formula  space group  system  theory  remark  result  experiment
Cs₃KS₂  #115  -  r²SCAN  -  volume 42.9 Å³ per atom  -
La3Cd2  I4/mmm  -  HSEsol  without LO-TO splitting  highest zone-center phonon frequency 103 cm⁻¹  -
potassium hexaiodotellurate(IV)  #225  -  r2SCAN50  -  calculated smallest direct gap 4.051 eV  -
In₂BiSbSe₄  #10  -  HSE  -  calculated band gap 0.00 eV  -
NbZr₃Ga₂  #42  -  r²SCAN  -  formation energy -0.49 eV per atom  -
MgSn5  Cmmm  -  AM05  -  volume 25.4 Å³ per atom  -
VW₂B₂  #127  -  DFT-LDA  -  formation energy -0.56 eV per atom  -
Al₃N₂P  #44  ε_biax = +1.6% in the (001) plane, all other strains zero  r²SCAN  -  mean distance to the nearest neighbour 1.989 Å; shortest distance from Al to its first shell of neighbours 1.922 Å; longest distance from Al to its first shell of neighbours 1.978 Å  -
Ca₂SeTe  #123  -  LAK  -  formation energy -1.94 eV per atom  -
MgYZn4  Immm  -  DFT-LDA  doubtful: it includes the strain energy of another functional's geometry  formation energy -0.24 eV per atom  -
V₆Mo₃MnCr₂  #65  uniaxial strain ∥ [010]: +1.2%  HSE  -  volume 13.0 Å³ per atom  -
Mg₃Zn₃GeO₈  #12  -  DFT-LDA  doubtful: it includes the strain energy of another functional's geometry  energy of mixing from Mg6GeO8 and Zn6GeO8 in the Fm-3m structure -4.570 meV/atom  -
BaSr3Zn2  P4mm  -  GGA-PBEsol  -  density of states within about 0.2 eV of the Fermi level 0.820 states/eV per atom; shear modulus (Hill average) 13.44 GPa; Young's modulus (Hill average) 32.62 GPa; elastic constant C11 41.03 GPa; elastic constant C12 9.11 GPa; elastic constant C13 10.18 GPa  -
germanium disulphide  #122  -1.5% equibiaxial strain in (001)  HSE  -  lattice constant a 5.646 Å; lattice constant c 9.154 Å; density 3.113 g/cm³; mean distance to the nearest neighbour 2.225 Å; shortest distance from Ge to its first shell of neighbours 2.225 Å; longest distance from Ge to its first shell of neighbours 2.225 Å  unstrained GeS2 (I-42d): a = 5.48, c = 9.143 Å (diffraction); unstrained GeS2 (orthorhombic, Fdd2): density 2.94 g/cm³ (287 K)
RbK2I3  P-3m1  -  vdW-DF  -  hole mass (harmonic mean over directions) 1.186 m_e; shear modulus (Hill average) 6.22 GPa; Young's modulus (Hill average) 16.04 GPa; elastic constant C11 20.53 GPa; elastic constant C12 7.09 GPa  -
NaBaTa₂O₆  #123  -  SevenNet-0 (machine-learned potential)  -  elastic constant C44 68.85 GPa; Poisson's ratio (Hill average) 0.289; longitudinal speed of sound in a polycrystal 6.209 km/s; transverse speed of sound in a polycrystal 3.381 km/s; elastic Debye temperature 472.4 K  -